Simulation summary

Experiment gives La2Mo3O12 (C2/c) a band gap of 3.6 eV (crystalline La2Mo3O12 with isolated MoO4 tetrahedra, powder, diffuse reflectance). At the HSE06 level, La2Mo3O12 (C2/c) shows a calculated minimum direct energy gap of 5.10 eV.
According to HSE06, MgVF5 (C2/c) has a calculated minimum direct energy gap of 3.54 eV.
According to HSE06, Ba2YAg5S6 (C2/m) has a calculated minimum direct energy gap of 2.44 eV.
According to HSE06, Ba3La4O9 (R3, No. 146) has a calculated minimum direct energy gap of 4.40 eV, a calculated band gap including spin-orbit coupling of 4.35 eV, a D_calc of 5.87 g/cm3 and an E_compound − E_competing phases of 47 meV per atom.